- SnMgO3 [Cm]: GGA-PBEsol atomic volume 11.1 Å^3/atom
- PtTiSi2 [Pmn21]: optB88-vdW atomic volume 15.7 Å^3/atom
- ZnHgSeTe [Pmm2]: PET-OMat-S+D3(BJ) (machine-learned potential) atomic volume 28.7 Å^3/atom
- VCsI3 [P63/mmc]: PET-OMat-S+D3(BJ) (machine-learned potential) atomic volume 38.1 Å^3/atom; vs measured: volume = 38.72 Å³/atom (diffraction)